Calculated properties

formula  symmetry  method  result  observed
BeCdSi2As4  #82  r²SCANh  static dielectric constant 12  -
La3AlSi2  #63  r²SCAN+rVV10  shear modulus 39 GPa; Young's modulus 97 GPa  -
LaCuTeS  #14  r2SCAN  volume 24 Å³ per atom  volume = 23.46 Å³/atom (153 K, diffraction)
BaMgCrF7  #14  r²SCAN+U  density 4.46 g/cm³; energy above competing phases 8 meV/atom  -